First-principles data

Calculations on MnWB (P4/mbm) with PBEsol yield a volume of 10.5 Å3/atom.

With LAK, we obtain for BaSr2SnO (P4/mmm) a volume of 30.2 Å3/atom.

With r2SCAN, we obtain for Ta₂TiGe₃C₆ (P3m1) a volume of 12.9 Å3/atom.

Calculations on Mg2CdHg2Te5 (C2221) with HSE06 yield a volume of 34.7 Å3/atom.

Calculations on CaLaNi₄As₄ (P4/mmm) with HSE06 yield a volume of 16.6 Å3/atom.

With HSE06+D3, we obtain for MgGeO3 (P21/m) (+1.5% uniaxial strain along [010]) a volume of 12.3 Å3/atom. Experiment gives unstrained MgGeO3 (C2/c) a volume of 10.88 Å³/atom (293 K, diffraction).

Calculations on Ag2In5 (C2/m) with PBEsol yield a volume of 22.4 Å3/atom.

Calculations on ordered CdTe₀.₇₅Se₀.₂₅ (P-43m) (biaxially strained by -1.6% in the (001) plane) with r2SCAN yield a volume of 33.2 Å3/atom.

Calculations on Ti₁₂FeCo₃ (C2/m) (biaxially strained by -1% in the (001) plane) with EAM (force field) yield a volume of 15.8 Å3/atom.

Calculations on Ga3BP4 (I-42m) with PBEsol+D3(BJ) yield a volume of 17.5 Å3/atom.

With SevenNet-0 (machine-learned potential), we obtain for Zr3As4 (I-43d) (-0.8% uniaxial strain along [001]) a volume of 19.6 Å3/atom.

Calculations on MgTl₂HfTe₄ (I-42m) with vdW-DF2 yield a volume of 38.6 Å3/atom.